Simulation summary

barium hafnium molybdenum oxide (Ba₂HfMoO₆) in No. 139
functional: r²SCAN+U
remark: without LO-TO splitting
top zone-centre optical mode: 805 1/cm

silver scandium selenide (AgSc₅Se₈) in No. 216, at T = 600 K
functional: r²SCAN+rVV10
frequency ω at which the normalized cumulative κ_L of 100 nm grains reaches 50%: 38 1/cm
frequency ω at which the normalized cumulative κ_L of 100 nm grains reaches 90%: 125 1/cm

Rb₂Zn(H₂P₂O₇)₂·2H₂O in No. 2
functional: DFT (r2SCAN)
atomic volume: 11.9 Å3/atom

YF₃ (yttrium fluoride) in No. 63, at T = 300 K
functional: DFT (r2SCAN)
cubic force at classical thermal amplitudes (% of harmonic): 15
four-phonon percentage of the total scattering rate of heat-carrying phonons: 4
Wigner coherence term as a percentage of total κ_L: 6

A15 Cr₃Ge, at T = 300 K
functional: DFT (r2SCAN)
cubic force at classical thermal amplitudes (% of harmonic): 14
four-phonon percentage of the total scattering rate of heat-carrying phonons: 11
Wigner coherence term as a percentage of total κ_L: 2

intermetallic Ti₂Ni₂GaBi in No. 122
functional: DFT (r2SCAN)
√⟨u_c²⟩ of Ti at 298 K: 0.069 angstrom
u_rms of Ti perpendicular to c at 298 K: 0.071 angstrom
√⟨u_c²⟩ of Ni at 298 K: 0.069 angstrom
u_rms of Ni perpendicular to c at 298 K: 0.069 angstrom
√⟨u_c²⟩ of Ga at 298 K: 0.069 angstrom
u_rms of Ga perpendicular to c at 298 K: 0.075 angstrom

intermetallic BaCuIn₂Sn in No. 107
functional: DFT (r2SCAN)
median phonon energy weighted by contribution to the resistivity at 77 K: 9.4 meV

β-gallium nitride, p-type conduction
functional: HSE06+SOC
highest power factor normalised by the relaxation time at 300 K: 22 ×10¹⁰ W/(m K² s)
highest power factor normalised by the relaxation time at 600 K: 60 ×10¹⁰ W/(m K² s)
highest power factor normalised by the relaxation time at 900 K: 100 ×10¹⁰ W/(m K² s)

barium dysprosium copper oxide (BaDy₂CuO₅) in No. 62
functional: DFT (r2SCAN)
lattice vibrational free energy at 50 K: 52 meV/atom
lattice vibrational free energy at 100 K: 49 meV/atom
lattice vibrational free energy at 200 K: 37 meV/atom
lattice vibrational free energy at 298 K: 16 meV/atom
lattice vibrational free energy at 600 K: -87 meV/atom
lattice vibrational free energy at 1000 K: -281 meV/atom

TlV₃O₆(SeO₃)₂ in No. 173
functional: r²SCAN+rVV10
atomic volume: 13.5 Å3/atom
expt.: volume 13.96 Å³/atom (296 K, diffraction)

CdZnTe2 in Cm
functional: r²SCAN and r²SCAN+rVV10
maximum polar-mode LO frequency ω_LO: 196 1/cm

YScWO6 in P-31c
functional: hybrid DFT (HSE06)
optical permittivity ε_opt: 4.17
optical index n: 2.04
refractive index anisotropy (Δn): 0.166
electronic zero-frequency reflectivity R(0): 0.117
clamped-ion polarisability: 14.1 Å³ per formula unit